Calculations on NaB<sub>2</sub>F<sub>7</sub> (Cmcm) with DFT-PBE yield a volume of 16.2 Å³/atom.
In the lab, ZrNBr (Pmmn) shows a volume of 21.37 Å³/atom (diffraction). With r2SCAN+rVV10, we obtain for zirconium nitride bromide (ZrNBr) (Pmmn) a volume of 21.5 Å³/atom.